First-principles data

* La-Mg-Ni compound LaMgNi2 (Pnma): DFT-r2SCAN volume 19 Å³/atom
* Hf-Pd-Zn compound Hf2PdZn3 (P6/mmm): DFT-r2SCAN volume 17 Å³/atom
* KAuPTe3 (C2/m): r2SCAN+rVV10 volume 33 Å³/atom
* ordered ScHf1.5Zr0.5 (C2/c): DFT-r2SCAN volume 23 Å³/atom
* manganese titanium sulfide (MnTi3S8) (R-3m): r2SCAN+rVV10 volume 20 Å³/atom
* Eu2GeS4 (P21/m): DFT-r2SCAN volume 24 Å³/atom; vs expt.: volume 24.56 Å³/atom (diffraction)
* Tl3YAc2S6 (C2/m): r2SCAN+rVV10 volume 29 Å³/atom
* Cs2Cu3CrF12 (R-3m): r2SCAN+U volume 16 Å³/atom